Formula  Space group  System  Method  Volume [Å³/atom]  observed
Si7C  P-4m2  -1.6% biaxial strain in the (110) plane  Tersoff (force field)  16.9  -
Ge1 Ni1 Pd1  P4/nmm  -1% uniaxial strain along [001]  r2SCAN+rVV10  13.3  -
K2Mg2PSb  P4mm  -  PET-MAD-S 1.6 (machine-learned potential)  28.2  -
In3AlSbAs3  Cm  -  PET-OMat-S (machine-learned potential)  29.6  -
As1 Ga1 In3 P3  Pm  -2.25% biaxial strain in the (001) plane  HSE06 hybrid DFT  24.2  -
Bi3 Br1 O4  P4/mmm  -  DFT (PBEsol)  17.8  Bi3 Br1 O4 (Pnna): volume 19.23 Å³/atom (diffraction)
Al5 Rh1 Ti2  Cmmm  -  DFT (PBEsol)  14.9  -
Pb1 Se1 Sn1 Te1  C2/m  -  MACE-MPA-0 (machine-learned potential)  31.5  -
AsF4  P1  at 1.5 GPa  r2SCAN+D3(BJ)  12.9  -
V3P  Pm-3n  -  DFT-LDA  11.6  -
Cr3 N1  P6322  -3% biaxial strain in the (0001) plane  HSE12s  9.3  -
Ba1 Br1 Cl1  P4/nmm  -  PET-OMAD-S (machine-learned potential)  34.2  -
Hf2Si  I4/mcm  -1.2% biaxial strain in the (001) plane  DFT (PBEsol)  17.9  -
Mg1 Zr2  I4/mmm  -  HSE06 hybrid DFT  23.5  -
CaRuSi2  P4/mmm  -  optB88-vdW  16.6  -
Y3InSc4Te4  I4mm  -  TM  24.9  -